- Ti8C5 (R-3m), +1.5% biaxial strain in the (0001) plane: GFN1-xTB (tight binding) energy relative to the unstrained cell 5.845 meV/atom, mean in-plane stress, positive in tension 4.978 GPa
- monoclinic Pb4BeS4Se (Cm): GGA-PBE (remark: doubtful) hole mass (harmonic mean over directions) 0.746 m_e
- Si3Ge3N8 (Pm): HSE06@PBE computed smallest direct gap 4.742 eV
- tetragonal CaMnNiP2 (I-4m2): SevenNet-0 (machine-learned potential) (remark: doubtful: it relaxed to a cell whose proportions differ from the given one's by over 8%) shear modulus (Hill average) 62.13 GPa, Young's modulus (Hill average) 160.0 GPa, elastic constant C11 212.9 GPa, elastic constant C12 94.30 GPa, elastic constant C13 85.74 GPa, elastic constant C33 178.9 GPa
- orthorhombic AlTa2C3 (Cmcm): PET-OMat-S (machine-learned potential) (remark: without LO-TO splitting) highest zone-center phonon 700 cm-1
- tetragonal HfO2, under an applied pressure of 2.5 GPa: GGA-PBE (remark: without LO-TO splitting) highest zone-center phonon 667 cm-1 [experiment: HfO2 (P21/c) at ambient pressure: highest zone-centre phonon = 773 cm⁻¹ (Raman scattering)]
- orthorhombic In3AlNSb3 (Pmm2): GGA-PBE density 5.418 g/cm³, mean distance to the nearest neighbour 2.585 Å, lattice constant a 4.302 Å, lattice constant b 4.356 Å, lattice constant c 12.28 Å, mean distance from the N site to its 4 nearest neighbours 2.366 Å
- monoclinic Sn2SSe3 (P2/m), +3.6% isotropic strain within the (001) plane: PBE+D3(BJ) volume 25.4 Å³/atom
- monoclinic GaAl5P3As3 (Cm): GFN1-xTB (tight binding) (remark: without LO-TO splitting) highest zone-center phonon 410 cm-1
- GeC3 (P-4m2): SCAN volume 8.5 Å³/atom
- rhombohedral CoNi2Cu2 (R3m), +0.75% isotropic strain within the (0001) plane: EAM (force field) energy relative to the unstrained cell 1.229 meV/atom, mean in-plane stress, positive in tension 2.269 GPa
- trigonal Mg3Zn3STe5 (P3m1): PET-OMat-S+D3(BJ) (machine-learned potential) formation energy -0.68 eV/atom
- NbReB4 (P-6m2): LDA formation energy -0.40 eV/atom
- monoclinic Cd3SSeTe (Cm), Cm-ordered, unlike-pair fraction 57%: Stillinger-Weber (force field) energy relative to the Cm order with 71% unlike pairs 1.136 meV/atom
- hexagonal Hf3Co3GeSi2 (P-6), sheared by +4.5% between the [11-20] and [0001] axes: GGA-PBEsol mean distance to the nearest neighbour 2.468 Å, shortest distance from Co to its first shell of neighbours 2.370 Å, longest distance from Co to its first shell of neighbours 3.113 Å
- In2AlPSb2 (Imm2): GGA-PBEsol formation energy -0.12 eV/atom
- tetragonal Pb2CGe (P-4m2): MACE-MPA-0 (machine-learned potential) lowest optical phonon at the zone centre (negative if imaginary) 57.33 cm⁻¹
- trigonal IrCo2 (P-3m1), uniaxial strain ε = -2.4% along [0001]: LDA (remark: not the ground state) magnetic moment 0.88 μB/atom
- orthorhombic ZrVO4 (Pmc21), non-spin-polarized: r²SCAN computed band gap 0.00 eV
- orthorhombic Ru11Mo (Pmm2): MS2 density of states within about 0.4 eV of the Fermi level 0.790 states/eV per atom
- rutile TiO2 (P42/mnm), uniaxial strain ε = +4.5% along [110]: r²SCAN energy relative to the unstrained cell 23.93 meV/atom, uniaxial stress, positive in tension 16.22 GPa
- trigonal ZrSnS4 (P-3m1): GW (G0W0 from LDA) computed smallest direct gap 2.396 eV
- orthorhombic Si2P2O (Cmc21): SevenNet-l3i5 (machine-learned potential) shear modulus (Hill average) 27.32 GPa, Young's modulus (Hill average) 62.28 GPa, Poisson's ratio (Hill average) 0.140, longitudinal speed of sound in a polycrystal 5.169 km/s, transverse speed of sound in a polycrystal 3.345 km/s, elastic Debye temperature 415.1 K
- elpasolite Cs2LiLaCl6 (Fm-3m), sheared by +2.25% between the [001] and [110] axes: GGA-PBEsol (remark: without LO-TO splitting) highest zone-center phonon 275 cm-1